Simulation summary

Calculations on rutile-type zirconia [P42/mnm, tetragonal] (-1% (001) biaxial strain) with HSE06@PBE yield a calculated direct band gap of 5.636 eV. Measurements on unstrained ZrO2 (monoclinic, P21/c) find a smallest direct gap of 5.3 eV (electron energy loss spectroscopy).
With B3LYP, we obtain for Na2TeO [P31m, trigonal] a calculated bandgap of 1.59 eV.
With PBE+D3(BJ), we obtain for ordered WS1.5Te0.5 [P-3m1, trigonal] (ordered, space group P3m1, 5% unlike pairs) a total energy minus that of the P3m1 configuration in which 20% of pairs are unlike of 4.690 meV per atom.
Calculations on ordered In0.75Al0.25Sb0.75As0.25 [Pmmm, orthorhombic] with r2SCAN+D3(BJ) yield a mean density of states in a window of roughly ±0.2 eV centred on E_F of 0.480 states/eV per atom.
Calculations on Nb3AsP2 [Cm, monoclinic] (+1.5% (001) biaxial strain) with PBEsol yield a unit cell dimension a of 12.04 Å, a b-axis length of 3.406 Å, a lattice parameter c of 9.976 Å, a crystal density of 7.039 g cm⁻³, an average distance from each atom to its closest neighbor of 2.539 Å and a min. As–1NN distance of 2.601 Å.
With r²SCAN, we obtain for ordered PbZr0.5Ti0.5O3 [Fm-3m, cubic] (remark: doubtful) a conduction-band effective mass of 0.78 m0.
With PBE, we obtain for Rb2CrF6 [Fm-3m] (+3% biaxial strain in the (001) plane) a volume per atom of 18.4 Å^3/atom. Experiment gives unstrained Rb2CrF6 (Fm-3m) a volume of 17.20 Å³/atom (diffraction).
With PBE+D3(BJ), we obtain for Bi2Sb2As3Br3 [Cm] (-3.6% uniaxial strain along [010]) a volume per atom of 28.0 Å^3/atom.
With PBE, we obtain for InGaSb2 [P3m1] (remark: without LO-TO splitting) a highest optical phonon frequency at Γ of 195 cm^-1.
Calculations on ordered Ge2.5Si0.5N4 [R-3m, rhombohedral] (+3% (0001) biaxial strain) with r2SCAN+rVV10 yield a calculated bandgap of 2.08 eV.
With MACE-MPA-0 (machine-learned potential), we obtain for In3Ga2AlSb6 [P3m1] (P3m1 order with 12% unlike pairs) a ΔH_f of -0.13 eV atom⁻¹.
With PBE, we obtain for ordered Sr0.5Ca0.5RuO3 [I-42m, tetragonal] (remark: doubtful) a maximum spin magnetic moment on a single atom of 1.333 μ_B.
With PBEsol, we obtain for orthorhombic ruthenium diboride (+1.6% (001) biaxial strain) a mean density of states in a window of roughly ±0.2 eV centred on E_F of 0.217 states/eV per atom, an energy relative to the unstrained structure of 8.710 meV per atom and an average in-plane stress (σ_xx + σ_yy)/2 (tensile > 0) of 9.636 GPa.
With MACE-MPA-0 (machine-learned potential), we obtain for TiTaO4 [I-4m2, tetragonal] a lowest zone-center optical phonon frequency (negative if imaginary) of 63.88 cm^-1.
Calculations on CoNi2GeSi2 [Pm, monoclinic] (-1.5% (001) biaxial strain) with PBEsol yield a volume per atom of 11.6 Å^3/atom.
With CHGNet 0.3.0 (machine-learned potential), we obtain for LaCrGe3 [P63/mmc, hexagonal] (-2% (0001) biaxial strain) a volume per atom of 19.0 Å^3/atom. Experiment gives unstrained LaCrGe3 (P63/mmc) a volume of 19.20 Å³/atom (295 K, diffraction).
Calculations on ω-titanium (+2% (10-10) biaxial strain) with PET-OMAD-S (machine-learned potential) yield a volume per atom of 16.9 Å^3/atom. Measurements on unstrained Ti (P63/mmc) find a volume of 17.66 Å³/atom (diffraction).
Calculations on Ge2SbInS5 [P3m1] with rVV10 yield a B_0 of 42 GPa.
Calculations on Cd3Zn3S5Se [Cm, monoclinic] (+0.5% (001) biaxial strain) with Stillinger-Weber (force field) yield an energy relative to the unstrained structure of 0.469 meV per atom and an average in-plane stress (σ_xx + σ_yy)/2 (tensile > 0) of 0.667 GPa.
Calculations on ordered Hf0.25Zr0.25Ti0.5O2 [Pmm2, orthorhombic] (at 5 GPa) with PBEsol yield a unit cell dimension a of 3.439 Å, a b-axis length of 3.471 Å, a lattice parameter c of 10.13 Å, a crystal density of 6.777 g cm⁻³, an average distance from each atom to its closest neighbor of 1.976 Å and a min. Hf–1NN distance of 2.007 Å.
Calculations on PbHfSi2O8 [Imm2, orthorhombic] with PBEsol yield a hole effective mass m_h* harmonically averaged over directions of 1.704 m0.
Calculations on ThRu3Si2 [P6/mmm] (+3% biaxial strain in the (11-20) plane, other dimensions held) with PET-OMat-S (machine-learned potential) yield an energy relative to the unstrained structure of 39.72 meV per atom and an average in-plane stress (σ_xx + σ_yy)/2 (tensile > 0) of 11.76 GPa.
With PBEsol, we obtain for HgZnSe2 [R-3m] a lowest zone-center optical phonon frequency (negative if imaginary) of -44.68 cm^-1.
Calculations on ordered Hf0.75Ti0.25W2 [R3m, rhombohedral] (uniaxial [0001] strain of +0.8%) with PBEsol yield a volume per atom of 17.8 Å^3/atom.